Mo₄SSe₇ (space group P3m1, No. 156) was studied in PBE+D3(BJ), where its electron effective mass m* equals 0.59 m₀. ScIn₄AlN₆ (space group Cm, No. 8) was studied in PET-MAD-S 1.6 (machine-learned potential), where its min. optical phonon freq. at Γ (imag. as negative) equals 90.21 cm⁻¹. ZnCdGa4Se8 (space group C2) was studied in GGA-PBEsol, where its average volume per atom equals 24 Å³/atom. Within GGA-PBE, Ni₂GeSi (space group P2₁/m, No. 11) is found to have an average volume per atom of 13 Å³/atom. Within GGA-PBE, In₃Ga₂N₂As₃ (space group R3m, No. 160) is found to have a mass per unit volume of 5.626 g/cm³, a ⟨d_NN⟩ of 2.301 Å, a lattice parameter along the a axis of 3.911 Å, a length of lattice vector c of 49.24 Å and an average nearest-neighbor distance at the 4-coordinate N site of 2.258 Å. Within SevenNet-l3i5+D3(BJ) (machine-learned potential), In2Ga2Se3Te (space group P3m1) is found to have an average volume per atom of 28 Å³/atom. MgCdCu2O4 (space group Pm) (Pm order with 46% unlike pairs) was studied in WC, where its net spin moment equals 0.0 Bohr magnetons per atom. Within PBEsol+D3(BJ), In₃Ga₄AlSe₈ (space group P3m1, No. 156) is found to have a calculated bandgap of 0.6 eV. BiI (space group P63/mmc) was studied in SCAN, where its avg. Fermi velocity v_F equals 4.766 10⁵ m/s. AgCd₂FeTe₄ (space group Cm, No. 8) (biaxial ε_∥ = +1%, (001) plane) was studied in SevenNet-l3i5 (machine-learned potential), where its strain energy per atom equals 0.765 meV per atom and its average in-plane stress (tensile positive) equals 0.371 GPa. Within GGA-PBEsol, Zn₅S₃Se₂ (space group R3m, No. 160) (at 2 GPa) is found to have a lattice parameter along the a axis of 3.828 Å, a length of lattice vector c of 47.06 Å, a mass per unit volume of 4.846 g/cm³, a ⟨d_NN⟩ of 2.320 Å, a smallest first-neighbour distance of sulfur of 2.292 Å and a longest S–neighbour distance in the first coordination sphere of 2.325 Å. Within MACE-MPA-0 (machine-learned potential), GeZr3O8 (space group Amm2) is found to have an average volume per atom of 11 Å³/atom. Measurements on GeZr3O8 (I-42m) find a volume of 10.91 Å³/atom (diffraction). Within LDA, paraelectric LiNbO3 (space group R-3c) (at 6 GPa) is found to have an electron effective mass m* of 0.59 m₀. Within PET-MAD-S 1.6 (machine-learned potential), TaTi3Zn2Si2 (space group C2/m) is found to have a total energy with respect to the Fmm2-ordered phase of -14.92 meV per atom. Within HSE06@PBE, a 2D slab of HgBr₂ is found to have an ionization potential (IP) of 7.8 eV. ReO3-type WO₃ (-4.5% strain along the [001] axis, no transverse cell relaxation) was studied in vdW-DF-cx (remark: doubtful), where its electron effective mass m* equals 0.22 m₀. In the lab, unstrained WO3 (P21/c) shows an electron mass of 0.9 m_e (298 K, approximate value). La₂RuAlO₆ (space group I4/m, No. 87) ((001)-plane biaxial strain: +1.5%, cell clamped out of plane) was studied in GGA-PBE, where its net spin moment equals 0.1 Bohr magnetons per atom. Within WC, Ir₃Ru₂PtSi₃ (space group Amm2, No. 38) (remark: doubtful: it includes the strain energy of another functional's geometry) is found to have a formation energy of -0.3 eV/atom. Ag₂CuSn (space group P2₁/m, No. 11) (biaxial ε_∥ = -0.75%, (010) plane) was studied in SCAN, where its D(E) averaged from about 0.2 eV below to about 0.2 eV above E_F equals 0.243 states/eV per atom. Within GGA-PBE, V₃AsP (space group P4/m, No. 83) is found to have a maximum site-projected spin moment of 0.980 μB. W3MoSi8 (space group C2/m) (-2.25% uniaxial strain along [100]) was studied in GGA-PBEsol, where its longest W–neighbour distance in the first coordination sphere equals 2.616 Å and its average transverse strain equals 0.429 %. Within PW91, ThCr2Si2-type BaRh₂As₂ (+2% axial strain in the [100] direction) is found to have an average volume per atom of 22 Å³/atom. MgHfN₂ (space group I4̄2d, No. 122) was studied in MACE-MPA-0 (machine-learned potential), where its formation energy equals -1.4 eV/atom. Within LDA, CoTiF₆ (space group Fm3̄m, No. 225) (remark: not the ground state) is found to have a D(E) averaged from about 0.2 eV below to about 0.2 eV above E_F of 0.794 states/eV per atom, a spin polarization near the Fermi level of -100 % and a maximum site-projected spin moment of 2.780 μB.